LaLiOS (P4/nmm, tetragonal)
functional: vdW-DF-cx
formation energy: -2.68 eV per atom

Ta4Ru2N3 (C2/m), +1.5% biaxial strain in the (001) plane
functional: MACE-MPA-0 (machine-learned potential)
energy relative to the unstrained cell: 5.607 meV/atom
mean in-plane stress, positive in tension: 4.646 GPa

cadmium zinc niobium sulfide CdZnNb2S7 (C2, monoclinic)
functional: DFT (PBEsol)
formation energy: -0.61 eV per atom

SnO2 (Fd-3m)
functional: DFT-LDA
volume: 27.7 Å³ per atom
experiment: SnO2 (P42/mnm): volume = 11.92 Å³/atom (diffraction)

selenium (P3121, trigonal), (0001) in-plane biaxial strain of +2.4%, no out-of-plane cell relaxation
functional: PBE+D3(BJ)
mean distance to the nearest neighbour: 2.436 Å
shortest distance from Se to its first shell of neighbours: 2.436 Å
longest distance from Se to its first shell of neighbours: 2.436 Å

Sr6N2PSb (P4/mmm, tetragonal)
functional: PBE+D3(BJ)
electron effective mass: 0.23 electron masses

ordered CdS0.5Se0.5 (C2, monoclinic)
functional: PET-OMAD-S (machine-learned potential)
energy relative to the I212121 order: 0.486 meV/atom

intermetallic Ru2Rh (C2/c, monoclinic)
functional: DFT (PBE)
density of states within about 0.2 eV of the Fermi level: 0.848 states/eV per atom